At the r²SCAN level, HHf2Sb2 [No. 12] shows a volume of 18.9 A^3/atom. According to r²SCAN, AuGe2LaLi [No. 119] has a volume of 20.0 A^3/atom. At the r²SCAN+rVV10 level, Ba4S5Sn [No. 79] shows a volume of 31.3 A^3/atom. According to r²SCAN+U+rVV10, As2Ni2O8Sr [No. 148] has a volume of 11.8 A^3/atom. At the r²SCAN+rVV10 level, Cu2GeTe3 [Imm2] shows a volume of 26.4 A^3/atom. According to r²SCAN, Mn2CoAl [F-43m] has a volume of 12.4 A^3/atom. According to r²SCAN, CuRe2Ti3 [No. 123] has a volume of 14.9 A^3/atom. At the r²SCAN level, AlO3Sc [No. 148] shows a volume of 10.0 A^3/atom. In experiments on AlO3Sc (Pnma), the volume is 9.30 Å³/atom (293 K, diffraction). According to r²SCAN, La2O3Y [No. 164] has a volume of 16.0 A^3/atom. At the r²SCAN+rVV10 level, AgCuSnTe4Zn [No. 82] shows a volume of 29.9 A^3/atom. At the r²SCAN level, IrBe4Cd3Sn8P16 [I-4] shows a volume of 22.1 A^3/atom. At the r²SCAN level, Sc5Te6 [C2/m] shows a volume of 27.3 A^3/atom. At the r²SCAN level, CaGaLa [No. 194] shows a volume of 28.8 A^3/atom. At the r²SCAN+rVV10 level, Li4Sr3La5O12 [Pm] shows a volume of 14.3 A^3/atom. At the r²SCANh level, Ga15Mo8O48Sc [No. 42] shows a volume of 10.3 A^3/atom. At the r²SCAN+rVV10 level, GaNOZn [No. 29] shows a volume of 11.5 A^3/atom. At the HSEsol level, chalcopyrite AlCuS2 [No. 122] shows a volume of 18.1 A^3/atom. Measurements on it find a volume of 18.57 Å³/atom (diffraction). At the r²SCAN level, Cd4Dy [No. 74] shows a volume of 23.0 A^3/atom. At the r²SCAN level, CuO4Sr2 [No. 139] shows a volume of 13.0 A^3/atom. According to HSE06+D3, Bi2Se6Sr3 [No. 63] has a volume of 28.4 A^3/atom. According to HSE06, Ca23Ge4O32Pb [No. 65] has a volume of 14.0 A^3/atom. At the r²SCAN+rVV10 level, Ti5TaN6 [C2/m] shows a volume of 9.6 A^3/atom. At the r²SCAN+U level, Ga2Mg14O17 [No. 42] shows a volume of 9.7 A^3/atom. At the r²SCAN+rVV10 level, CdS [No. 186] shows a volume of 25.0 A^3/atom. Measurements on CdS (F-43m) find a volume of 24.81 Å³/atom (diffraction). At the r²SCAN level, In6Ir4La [No. 187] shows a volume of 20.4 A^3/atom. According to r²SCAN, inverse spinel Ga2MgO4 [No. 91] has a volume of 10.1 A^3/atom. According to r²SCAN, Nb2NiP [No. 11] has a volume of 14.4 A^3/atom. According to r²SCANh, Ag7Cd5S16Si4 [No. 1] (nonmagnetic calculation) has a volume of 22.6 A^3/atom. At the r²SCAN level, InRuO4 [I41md] shows a volume of 11.8 A^3/atom. At the r²SCAN level, GdPtZn2 [No. 63] shows a volume of 18.5 A^3/atom. According to r²SCAN, Sr2LuNbO6 [P21/c] has a volume of 13.8 A^3/atom. At the r²SCAN+U+rVV10 level, Br2ClMo [No. 59] shows a volume of 28.6 A^3/atom.